Calculated properties

FeNi6Al (P4/mmm) | SevenNet-0 (machine-learned potential) (remark: without LO-TO splitting) | ω_max(Γ): 334 cm-1
zinc-blende InAs (F-43m), -1.5% uniaxial strain along [111] | LDA (remark: without LO-TO splitting) | ω_max(Γ): 219 cm-1 [experiment: unstrained InAs (F-43m): highest zone-centre phonon = 216.3 cm⁻¹ (Raman line scan)]
GaBAs2 (R3m), cell parameters taken from GaBP2 | PBEsol (remark: without LO-TO splitting) | ω_max(Γ): 719 cm-1
ordered Si0.375Ge0.625 (P-43m) | PBE (remark: without LO-TO splitting) | ω_max(Γ): 390 cm-1
Ba2SbI (P4/mmm) | PBE (remark: without LO-TO splitting) | ω_max(Γ): 108 cm-1
HfTi2VO8 (Pm) | PET-OMat-S+D3(BJ) (machine-learned potential) (remark: without LO-TO splitting) | ω_max(Γ): 808 cm-1
ordered Cd0.5Hg0.25Zn0.25Se (Cm) | PET-OMat-S (machine-learned potential) (remark: without LO-TO splitting) | ω_max(Γ): 195 cm-1
ordered Si0.5Ge0.5 (P63mc), ε_biax = -1.5% in the (11-20) plane | Tersoff (force field) (remark: without LO-TO splitting) | ω_max(Γ): 524 cm-1 [experiment: Si0.5Ge0.5 (diamond-type random alloy, Fd-3m): highest zone-centre phonon = 490 cm⁻¹ (film, 300 K, Raman scattering)]
InAl5P6 (P3m1) | PET-OMAD-S+D3(BJ) (machine-learned potential) (remark: without LO-TO splitting) | ω_max(Γ): 478 cm-1
wurtzite AlN (P63mc), -0.8% biaxial strain in the (10-10) plane | LDA (remark: without LO-TO splitting) | ω_max(Γ): 746 cm-1 [experiment: AlN (F-43m): highest zone-centre phonon = 646 cm⁻¹ (film, infrared spectroscopic ellipsometry)]
rhombohedral GeTe, ε_biax = +1.6% in the (11-20) plane | r2SCAN (remark: without LO-TO splitting) | ω_max(Γ): 161 cm-1 [experiment: unstrained GeTe (rhombohedral, R3m): highest zone-centre phonon = 140 cm⁻¹ (A1 mode, Raman)]
RuCo2NiSi8 (R3m) | SevenNet-0 (machine-learned potential) (remark: without LO-TO splitting) | ω_max(Γ): 368 cm-1